DFT results

- TiNbCN (P4/mmm): MACE-MPA-0 (machine-learned potential) (remark: without LO-TO splitting) maximum zone-center phonon frequency (no LO-TO splitting) 531 cm-1
- zinc-blende aluminum antimonide, +2.25% uniaxial strain along [111]: PBEsol lattice parameter a 6.182 Å, ρ 4.183 g/cm3, mean nearest-neighbour distance 2.670 Å, min. Sb–1NN distance 2.670 Å, largest Sb–ligand distance in the first coordination shell 2.697 Å, ⟨ε_⊥⟩ -0.483 %; vs experiment: unstrained AlSb (F-43m): density 4.26 g/cm³ (300 K); unstrained AlSb (sphalerite, F-43m): a = 6.136 Å (298 K)
- AuGa (P2₁3): LDA average DOS within approximately ±0.2 eV of the Fermi level 0.304 states/eV per atom
- NaZnGe (P4/nmm): PBEsol (remark: doubtful) average DOS within approximately ±0.2 eV of the Fermi level 0.282 states/eV per atom
- gray tin (tin), +1.2% biaxial strain in the (111) plane: GFN1-xTB (tight binding) volume per atom 34.9 A^3/atom; vs experiment: unstrained Sn (Fd-3m): volume 34.19 Å³/atom (diffraction)
- Ga2AlPAs2 (I-4m2): PET-OMat-S (machine-learned potential) (remark: doubtful) Tr(κ_L)/3 at 300 K 33.68 W/mK, lattice thermal conductivity κ_⊥ (normal to c) at 300 K 37.94 W/mK, direction-averaged lattice contribution to the thermal conductivity at 300 K with every element isotopically pure 34.36 W/mK
- AuAlGa (R-3m), 2 + 2 superlattice: PBEsol E_form -0.34 eV/atom
- B₂AsSb (P4̄m2), +1.2% biaxial strain in the (001) plane: HSE06@PBE calculated E_gap 1.26 eV